Simulation summary

AsBeNaO4 (I-4, tetragonal) / r2SCAN (remark: without LO-TO splitting) / highest zone-center phonon: 894 cm⁻¹
Hf5Mg2O12 (P1, triclinic) / r2SCAN (remark: without LO-TO splitting) / highest zone-center phonon: 733 cm⁻¹
Ca2HfO6Zr (P2_1/c, monoclinic) / r2SCAN (remark: without LO-TO splitting) / highest zone-center phonon: 782 cm⁻¹
scheelite GeO4Zr / r2SCAN (remark: without LO-TO splitting) / highest zone-center phonon: 794 cm⁻¹; vs lab value: highest zone-centre phonon = 802 cm⁻¹ (powder, Raman spectroscopy)